Calculated properties

[DFT-LDA] (001)-oriented cobalt monoboride surface (space group Pnma, no. 62), 7.8 Å slab: E_vac − E_F = 5.39 eV
[PET-OMAD-S (machine-learned potential)] (110)-oriented TiVC2 surface (space group P4/mmm, no. 123), 4.2 Å slab: surface energy = 1.75 J m⁻²
[DFT (PBEsol)] RbFe2As2 (space group I4/mmm), (101) surface, 10.7 Å film (remark: doubtful): E_vac − E_F = 3.93 eV
[DFT (PBE)] (100)-oriented TiSi2-type titanium digermanide surface, 6.3 Å slab: surface energy = 1.54 J m⁻²
[DFT (PBE)] CoCu (space group P-6m2, no. 187): mean density of states in a window of roughly ±0.2 eV centred on E_F = 0.981 states/eV per atom, ⟨v_F⟩ = 3.279 10⁵ m/s, spin polarization near the Fermi level = -65.77 %, largest single-site spin moment (m_max) = 1.608 μB
[DFT-LDA] ordered NiGe0.5Si0.5 (space group P2_1, no. 4): lattice constant a = 4.546 angstrom, b = 4.491 angstrom, c-axis length = 4.566 angstrom, D_calc = 7.773 g/cc, average nearest-neighbor distance = 2.345 angstrom, lattice parameter β (conventional cell) = 91.26 °
[DFT (PBEsol)] SnSiGe2 (space group I-42d), (110) surface, 8.2 Å film, hydrogen-capped: valence band maximum below the vacuum level = 4.53 eV
[r2SCAN meta-GGA] Cs2FI (space group P4/mbm), (100) surface, 17.4 Å film (remark: doubtful): calculated E_g = 3.18 eV
[PET-OMat-S (machine-learned potential)] Ga3As2Sb (space group P3m1, no. 156), Sn at the Sb position, substituted fraction x = 1/4: substitutional energy = 0.59 eV
[DFT (PBEsol)] Ta6SnPb (space group Pm-3, no. 200), In at the Pb position, substituted fraction x = 1/4 (remark: doubtful): mean density of states in a window of roughly ±0.4 eV centred on E_F = 0.948 states/eV per atom
[DFT (PBEsol)] (11-20)-oriented manganese(II) telluride surface (space group P6_3/mmc, no. 194), 6.2 Å slab (remark: not the ground state): E_vac − E_F = 4.43 eV; vs measured: MnTe (P63mc): work function 4.2 eV (film, UPS)
[revPBE] titania(B): cell volume per atom = 12.4 Å3/atom; vs measured: TiO2 (P42/mnm): volume 10.38 Å³/atom (diffraction)
[r2SCAN meta-GGA] (100)-oriented HfSnO4 surface (space group C2/m, no. 12), 5.3 Å slab: average nearest-neighbor distance = 2.040 angstrom, slab thickness between the outermost nuclei = 3.560 angstrom, min. internuclear distance = 2.023 angstrom
[PBE+D3(BJ)] ordered In0.5Ga0.5AlO3 (space group R3, no. 146), neutral Ga self-interstitial, 40-atom supercell, elemental reference states (remark: doubtful: it includes the strain energy of another functional's geometry): formation enthalpy = 6.66 eV
[SCAN] alpha-germanium monoselenide (space group Pnma, no. 62) (remark: doubtful: it includes the strain energy of another functional's geometry): ΔH_f = -0.17 eV atom⁻¹; vs measured: formation enthalpy -50.3 kJ/mol (298.15 K)
[DFT (PBEsol)] YScInN3 (space group I4mm, no. 107), neutral N vacancy (next to 1 In, 4 Sc and 1 Y), periodic cell with 30 atoms (remark: doubtful): total magnetic moment per cell = 0.095 μB, largest single-site spin moment (m_max) = 0.009 μB
[DFT (PBEsol)] WC-type molybdenum mononitride: mean density of states in a window of roughly ±0.2 eV centred on E_F = 0.526 states/eV per atom, ⟨v_F⟩ = 6.464 10⁵ m/s
[PBE+D3] ordered InSb0.25P0.75 (space group P-43m, no. 215): cell volume per atom = 28.6 Å3/atom
[r2SCAN+rVV10] beta-trisilicon tetranitride (space group P6_3/m, no. 176), C at the N position (site 1 of 2), substituted fraction x = 1/24: total magnetic moment per cell = 1 μB, largest single-site spin moment (m_max) = 0.402 μB
[DFT (PBEsol)] SnGeO4 (space group P21/c), (001) surface, 7.4 Å film: average nearest-neighbor distance = 1.884 angstrom, slab thickness between the outermost nuclei = 6.786 angstrom, min. internuclear distance = 1.796 angstrom
[DFT (PBE)] ordered HfTe1.5S1.5, nanosheet, biaxially strained in-plane by +1% (remark: doubtful): E_vac − E_F = 4.41 eV
[DFT (PBEsol)] shandite-type Ni3Sn2S2, Te at the S position, substituted fraction x = 1/8: substitutional energy = 1.18 eV
[r2SCAN meta-GGA] ordered Sr0.75Ca0.25Si2 (space group C222, no. 21) (remark: doubtful): mean density of states in a window of roughly ±0.4 eV centred on E_F = 0.269 states/eV per atom
[DFT-LDA] ordered Hf0.5Zr0.5SSe (space group P2/m, no. 10), nanosheet, thickness of 2 layers: valence band maximum below the vacuum level = 5.95 eV
[HSE06 hybrid DFT] SnGe5S3Se3, nanosheet (remark: doubtful: the k-points may have missed a band edge, or a crossing of bands): calculated E_g = 1.60 eV
[DFT (PBEsol)] InAlS3 (space group R-3, no. 148): lattice constant a = 6.276 angstrom, c-axis length = 17.07 angstrom
[rev-vdW-DF2] (100)-oriented BaMgSi surface (space group P4/nmm, no. 129), 4.6 Å slab (remark: doubtful: it includes the strain energy of another functional's geometry): surface energy = 0.67 J m⁻²
[DFT (PBE)] Na4Ag2SbAs (space group Amm2): ΔH_f = -0.37 eV atom⁻¹
[revPBE] (010)-oriented palladium diselenide surface (space group Pa-3, no. 205), 9.4 Å slab (remark: doubtful: it includes the strain energy of another functional's geometry): surface energy = -0.10 J m⁻²
[PET-OMat-S (machine-learned potential)] CaGa2 (space group P63/mmc), (10-10) surface, 11.7 Å film (remark: doubtful: the cells may differ in a second way, such as a distortion that only some of them made, so their differences needn't come from the stated change): surface energy = 0.98 J m⁻²
[LDA (VWN)] (001)-oriented alpha-zirconium monosilicide surface, 5.3 Å slab (remark: doubtful: it includes the strain energy of another functional's geometry): surface energy = 2.58 J m⁻²
[DFT (PBE)] ScInAl2N4 (space group Imma), (110) surface, 10.8 Å film: valence band maximum below the vacuum level = 4.21 eV